Calculated properties

| Compound | Space group | Case | Theory | Remark | Volume [Å^3/atom] | experiment |
|---|---|---|---|---|---|---|
| NiAs-type AlAs | P63/mmc | +2% equibiaxial strain in (0001) | GFN1-xTB (tight binding) | doubtful: it relaxed to a cell whose proportions differ from the given one's by over 8% | 17 | unstrained AlAs (F-43m): volume = 22.67 Å³/atom (diffraction) |